Calculated properties

Mo2SeS3 (space group P3m1) | G₀W₀@r²SCAN | calculated excess of the least direct gap over the band gap by G0W0, before the exciton 0.43 eV
α2-GaTi3(30-31) slab | DFT (r2SCAN) | surface energy 2.09 J/m²
tantalum trisulfide (TaS3) (space group C2/m) | r²SCAN+rVV10 | density 5.86 g/cm³ | energy above competing phases -56 meV/atom | cohesive energy 5.36 eV/atom | states at Fermi level 0.10 per eV per atom [expt.: TaS3 (phase not stated): density 5.959 g/cm³ (x-ray)]
InScS3 (space group I4_1md) | DD-RSH-CAM with spin-orbit coupling | calculated band gap 2.31 eV
GaPdMgLi(110) slab (space group F-43m), slab: large | learned potential, on a structure that it relaxed and DFT didn't | adsorption energy of OH by a learned potential, on a structure that it relaxed and DFT didn't -1.91 eV | adsorption energy of OOH by a learned potential, on a structure that it relaxed and DFT didn't 1.689 eV | adsorption energy of OH less that of OOH by a learned potential, on a structure that it relaxed and DFT didn't -3.60 eV
cubic hafnium pyrovanadate (space group Pa-3) | DFT (r2SCAN) | density 3.73 g/cm³ | energy above competing phases -43 meV/atom | cohesive energy 6.48 eV/atom
In3AuZr4 (space group P4/mmm) | DFT (r2SCAN) | net magnetic moment 0.00 μB per atom
Ni2Si (space group Pnma) | DFT (r2SCAN) | shear modulus 72 GPa | Young's modulus 195 GPa [expt.: Young's modulus 160.88 GPa]
beta-magnesium molybdate | hybrid DFT (HSE06) | calculated least direct gap 5.22 eV | calculated band gap with spin-orbit coupling 5.18 eV [expt.: band gap 4.97 eV (single crystal, optical absorption edge), optical gap 4.97 eV (the energy at which the edge's Urbach tails converge, from 100 to 500 K, by optical absorption, on a single crystal)]
AlGaCu2O4(10-10) slab (space group P-3m1) | DFT (r2SCAN) (remark: on (10−10), N next to Ga, H to O) | barrier to splitting adsorbed NH3 in r2SCAN 1.05 eV | transition-state energy for splitting NH3 in r2SCAN -0.002 eV
Bi2OS2 (space group P4/nmm) | r²SCAN+rVV10 | volume 21.7 Å³ per atom
NiCoMg (space group Amm2) | DFT (r2SCAN) | net magnetic moment 0.67 μB per atom
Cu5Er4K3Te10 (space group Pmn2_1), V(Cu)[0] defect | r²SCAN+rVV10 (remark: 4f moments left out) | change of the net moment by a vacancy 0.00 μB
NiGa2O4 (space group Imma), (001) surface | HSE06, as a correction to r²SCAN+U+rVV10 (remark: about 2.3 eV less on a face of like energy) | ionisation energy by HSE06 9.08 eV | electron affinity by HSE06 at the most stable face 5.92 eV
ZrMg6Y (space group P4/mmm) | r²SCAN+rVV10 | bulk modulus 49 GPa
copper(II) triflate (CuC2S2O6F6) (space group P-1) | r²SCAN+U+rVV10 | bulk modulus 21 GPa